Calculated properties

HfC (space group P63mc) by DFT (PBE) → computed energy gap 0.56 eV
Sc2AlN3 (space group No. 71) by GW (G₀W₀@PBE) → computed energy gap 1.54 eV
Ba2TiTaO6 (space group P4/mmm), -1% biaxial strain in the (001) plane by DFT (PBEsol) → computed energy gap 0.00 eV
α-WB by DFT (PBE) → computed energy gap 0.00 eV [expt.: band gap 0 eV (a metal, no gap)]
Ca2ZrTiO4S2 (space group No. 107), same cell size and shape as Pb2ZrTiO4S2 by DFT-LDA → computed energy gap 1.95 eV
Ag2Se (space group Cmcm), started as Cmcm by DFT (PBE) (remark: doubtful: it relaxed to a cell whose proportions differ from the given one's by over 8%) → computed energy gap 0.43 eV [expt.: Ag2Se (P212121): band gap 0.2 eV (polycrystal)]
TiMoS2Se2 (space group No. 156), uniaxially strained by +1.5% along [11-20] by SCAN → computed energy gap 0.00 eV
Sb4Se3Te3, two-dimensional (2D) nanosheet, both in-plane lattice constants changed by +3% by DFT (PBEsol) (remark: doubtful: the gap is so narrow that the bands may be crossed or inverted) → computed energy gap 0.07 eV
GeSiCSn (space group No. 25), at p = 4 GPa by SCAN → computed energy gap 0.00 eV
PbSnTi2O6 (space group No. 123) by GW (G₀W₀@PBE) → computed energy gap 2.21 eV
KLaV2O6 (space group No. 123) by HSE03 → computed energy gap 0.00 eV
GaAl3O6 (space group No. 8), uniaxial ε_[100] = +2%, ε⊥ = 0 by WC → computed energy gap 3.32 eV [expt.: GaAl3O6 (alloy, R-3c): band gap 7.88 eV (film, XPS energy-loss onset)]
TiSiO4 (space group P63), on the lattice of GeSiO4 by LDA+U → computed energy gap 4.53 eV
InGaAl2O6 (space group No. 146), uniaxial ε_[1-100] = +4.5%, ε⊥ = 0 by HSE06@PBE → computed energy gap 4.13 eV
SnGe3Br8 (space group No. 187), -4.5% (0001) biaxial strain by rev-vdW-DF2 → computed energy gap 1.07 eV
α-GeTe by PW91+SOC → computed energy gap 0.31 eV [expt.: optical gap 0.5 eV]
GeSi5 (space group No. 156), biaxially strained by +2.25% in the (0001) plane, cell otherwise fixed by HSE06@PBE → computed energy gap 1.04 eV
zinc-blende GaP (space group No. 216) by DFT (PBE) → computed energy gap 1.54 eV [expt.: band gap 2.34 eV (zinc blende, 10 K)]
SnSi3 (space group P-4m2) by DFT-LDA (remark: doubtful: the gap is so narrow that the bands may be crossed or inverted) → computed energy gap 0.10 eV
W2Se3Te (space group No. 156), at p = 4 GPa by GW (G₀W₀@PBEsol) → computed energy gap 0.96 eV
CsLiTa2O6 (space group R32), on the lattice of RbLiTa2O6 by DFT (PBEsol) → computed energy gap 2.22 eV
SrTiO3 (space group No. 99), same cell size and shape as BaTiO3 by GW (G₀W₀@LDA) → computed energy gap 3.59 eV [expt.: unstrained SrTiO3 (Pm-3m): band gap 3.2 eV (powder, photoelectrochemical photocurrent spectrum)]
TaVW2 (space group No. 47) by vdW-DF → computed energy gap 0.00 eV
α-cristobalite GeO2 by HSE06@PBE → computed energy gap 5.09 eV [expt.: GeO2 (rutile, P42/mnm): optical gap 5.35 eV (direct-allowed transition)]
InAlSb2 (space group No. 216) by PBE0 → computed energy gap 1.98 eV
MgZn2O3 (space group No. 156), +1.5% (10-10) biaxial strain by HSE06@PBE → computed energy gap 2.89 eV [expt.: MgZn2O3 (alloy, P63mc): band gap 3.99 eV (film, optical transmission)]
Mg2Cd2S3Se (space group No. 65), -2% (010) biaxial strain by HSE03 → computed energy gap 0.80 eV
CdAs2O6 (space group P-31m), +3% biaxial strain in the (0001) plane by HSE06+D3(BJ) → computed energy gap 3.29 eV
Li2VNbO6 (space group No. 225) by HSE06 hybrid DFT → computed energy gap 1.75 eV
D022 NbPd3 (space group No. 139), -0.8% (100) biaxial strain by vdW-DF-C09 → computed energy gap 0.00 eV
2H-WSe2, at p = 3 GPa by HSE06@PBE → computed energy gap 1.09 eV [expt.: WSe2 (2H, P63/mmc) at ambient pressure: band gap 1.2 eV (bulk, indirect)]
HfO2 (space group No. 29) by DFT (PBE) → computed energy gap 4.49 eV [expt.: HfO2 (amorphous): band gap 5.7 eV (electron energy loss spectroscopy)]